Computed values

At the r2SCAN+rVV10 level, Mn5 Mo1 V4(1 1 0) [P4/mmm] (4.0 Å film) shows a workfunction of 4.7 eV. According to r2SCAN meta-GGA, Be1 N2 O1 Sr3 [P4/mmm] has a cell volume per atom of 17 Å^3/atom. At the HSE06 hybrid DFT level, C1 Sc1 Se1 Y1 [P6_3mc] shows a calculated band gap Eg of 0.3 eV. According to DFT-LDA, a (11-20) thin film of Ag1 Cu2 Ru1 (about 8 Å thick, with Rh for the outermost Ag) has a workfunction of 4.7 eV. At the MACE-MPA-0 (machine-learned potential) level, ordered Rb2Al0.5In2.5 [I4mm] shows a formation energy from the elements of -0.1 eV per atom. According to MEAM (force field), Co4 Cr3 Fe1 [Fmm2] has a Hill-averaged shear modulus GH of 47.93 GPa, a Hill-averaged Young's modulus of 132.8 GPa, an ω_max(Γ) of the simulation cell of 281.4 cm^-1, an energy relative to the composition-weighted average of CrCo and FeCo in their Pmma forms of -3.806 meV per atom, a νH of 0.386 and an isotropic aggregate VP of 5.616 km/s. According to SCAN+rVV10, a two-dimensional structure of ordered MoS1.5Te0.5 [P2/m] (3 layers) (remark: doubtful) has an ionization energy of 5.6 eV. At the PET-MAD-S 1.6 (machine-learned potential) level, substitutional bromine on the selenium site (BrSe) (next to 1 Mo and 2 W) in Mo1 Se8 Ti1 W2 [Pmm2] (1 in 16) (remark: doubtful: it includes the strain energy of another functional's geometry) shows a ΔE_sub of 0.7 eV. According to HSE06 hybrid DFT, Ge1 Ni2 Si1 Ti2(0 1 0) [Pmc2_1] (21.1 Å film) has an electronic DOS in a window of about ±0.2 eV centered on the Fermi energy of 0.226 states/eV per atom. At the r2SCAN meta-GGA level, Mo2 V3(11-20) [R-3m] (4.2 Å film) shows a specific surface energy of 2.9 J/m². At the WC level, the (0001) surface of CrAl3 [P63/mmc] (6.8 Å film) shows a workfunction of 4.3 eV. At the SevenNet-l3i5 (machine-learned potential) level, La4 Pd1 Rh1(1 0 1) [P4/mcc] (7.1 Å film) shows a specific surface energy of 0.4 J/m². According to PET-OMAD-S (machine-learned potential), Pt4CuAl3 [Fmmm] has a bulk modulus B of 193 GPa. At the BEEF-vdW level, substitutional iron on the platinum site (Fe(Pt)) in Pt1 V7 [Im-3m] (1 in 4) (remark: doubtful: the average over energy may be far from the value at the Fermi level itself, and can even change the other way) shows an electronic DOS in a window of about ±0.4 eV centered on the Fermi energy of 1.206 states/eV per atom. According to HSE06 hybrid DFT, a neutral missing germanium atom (VGe) (9-fold site) in Ca3 Ge3 Pt2 [P2_1/m] (32-atom cell) has an electronic DOS in a window of about ±0.4 eV centered on the Fermi energy of 0.396 states/eV per atom. At the PET-OMAD-S (machine-learned potential) level, a neutral missing gold atom (VAu) in Ag1 Au1 Cu2 [P4/mmm] (32-atom cell, from the pure elements) shows a defect formation enthalpy ΔHf of 1.6 eV. According to MACE-MPA-0 (machine-learned potential), the (100) surface of Ni4CuSn [C2/m] (11.5 Å film) has a specific surface energy of 2.2 J/m². According to DFT (PBEsol), Ag1 Al1 Cu2 Ni1 [Pm] has a formation energy from the elements of 0.1 eV per atom. At the DFT (PBEsol) level, Al3 Ga2 In1 P6 [C2] shows a mh* (harmonic average over directions) of 0.273 m_0, a Hill-averaged shear modulus GH of 44.97 GPa, a Hill-averaged Young's modulus of 114.2 GPa, a νH of 0.270 and a theoretical Vickers hardness (Hv, empirical model) of 6.791 GPa. At the HSE06 hybrid DFT level, Co1 Rh2 [P-3m1] shows a calculated band gap Eg of 0.0 eV. According to rSCAN, the (10-10) surface of PbCdSe2 [P63mc] (3.7 Å film) has an ionization energy of 5.3 eV. At the HSE06 hybrid DFT level, Fe2 Ir1(1 0 0) [C2/m] (4.2 Å film) (remark: doubtful: it includes the strain energy of another functional's geometry) shows a specific surface energy of 2.6 J/m². According to DFT (PBEsol), substitutional antimony on the manganese site (SbMn) in F5 Mn1 Sc1 [C2/c] (1 in 4) has a total magnetic moment per cell of 16 μ_B and a largest single-site spin moment (m_max) of 4.264 μ_B. At the r2SCAN meta-GGA level, a neutral molybdenum-on-niobium antisite defect (MoNb) in Mo6 Nb1 Ti1 [P4/mmm] (32-atom cell) shows an electronic DOS in a window of about ±0.4 eV centered on the Fermi energy of 0.601 states/eV per atom. At the DFT (PBEsol) level, a neutral lanthanum-on-niobium antisite defect (LaNb) in Al4 La1 Nb2 [I4/mmm] (28-atom cell) shows an electronic DOS in a window of about ±0.4 eV centered on the Fermi energy of 0.645 states/eV per atom. At the PET-OMat-S (machine-learned potential) level, a neutral aluminum-on-arsenic antisite defect (AlAs) (site 5 of 5) in Al5 As5 Ga1 P1 [Pmm2] (24-atom cell, from the pure elements) shows a defect formation enthalpy ΔHf of 3.4 eV. According to DFT-LDA, Li2 O1 [Pnma] has a calculated widest DOS gap near the Fermi level EF of 5.794 eV and a calculated highest occupied to lowest unoccupied eigenvalue gap of 5.794 eV. Measurements on Li2 O1 (Fm-3m) find a band gap of 8.0 eV. According to r2SCAN+D3(BJ), Pd1 S4 Se1 Ta2 Te1 [Cm] has a cell volume per atom of 21 Å^3/atom. According to r2SCAN+D3(BJ), a neutral molybdenum-on-tellurium antisite defect (MoTe) (site 1 of 3) in ordered MoS1.25Te0.75 [Pm] (24-atom cell) has a total magnetic moment per cell of 2 μ_B and a largest single-site spin moment (m_max) of 1.848 μ_B. At the PET-OMat-S (machine-learned potential) level, Cu1 Ta1 Zn2(1 1 0) [P4mm] (4.0 Å film) shows a specific surface energy of 1.5 J/m². At the r2SCAN+D3(BJ)-ATM level, As3 Ga5 N1 P1(0 1 0) [Imm2] (7.6 Å film) (remark: doubtful: it includes the strain energy of another functional's geometry) shows a specific surface energy of 0.8 J/m². At the optB88-vdW level, a neutral Ga vacancy (site 1 of 3) in Sc2In3Ga3N8 [Cm] (32-atom cell) (remark: doubtful: the cell, or its vacuum, may be too small for this result) shows a calculated widest DOS gap near the Fermi level EF of 0.772 eV and a calculated highest occupied to lowest unoccupied eigenvalue gap of 0.274 eV.